Benchmark for C3H8ON2F (P1)

Volume: measured: 8.15 Å³/atom (293 K, diffraction) | calculated: HSE06+D3 8.02 Å³/atom; r2SCAN+rVV10 7.75 Å³/atom